Cd4SeS3 (Pm-3m) by r²SCAN+rVV10 → computed band gap 0.34 eV
CaMg2AsP (#13) by hybrid DFT (HSE06) → computed band gap 1.99 eV
ordered AlAs0.0625P0.9375 (#10) by an optimally tuned hybrid with spin-orbit coupling → computed band gap 2.17 eV
ScCo2Sb (#225) by DFT (r2SCAN) → computed band gap 0.00 eV
RbGa2AlF8 (Cmme) by hybrid DFT (HSE06) → computed band gap 5.38 eV
MgGa3GeP5 (#122) by hybrid DFT (HSE06) → computed band gap 2.18 eV
HfTi2O6 (#12) by DFT (r2SCAN) → computed band gap 2.91 eV
BaTiP2 (#129) by hybrid DFT (HSE06) → computed band gap 0.00 eV
TaSbO4 (#33) by hybrid DFT (HSE06) → computed band gap 4.21 eV [measured: band gap 3.7 eV (powder, diffuse reflectance)]
Lu3YO6 (#146) by hybrid DFT (HSE06) → computed band gap 5.97 eV
ordered Sr0.5Ca0.5SnO3 (#26) by hybrid DFT (HSE06) → computed band gap 3.90 eV
HgBeO2 (#1) by r²SCAN+rVV10 → computed band gap 1.57 eV
Ag2Te (#227) by hybrid DFT (HSE06) → computed band gap 0.00 eV [measured: Ag2Te (P21/c): band gap 0.01 eV (absorption derived from THz-to-UV reflectivity)]
Ag24OS7Br8 (#2) by DD-r²SCANH with spin-orbit coupling → computed band gap 1.36 eV
TlAg8Cu8Al15S32 (#81) by r²SCANh → computed band gap 1.72 eV
Pb2Sb3O9Br (#148) by HSE06+D3 → computed band gap 3.29 eV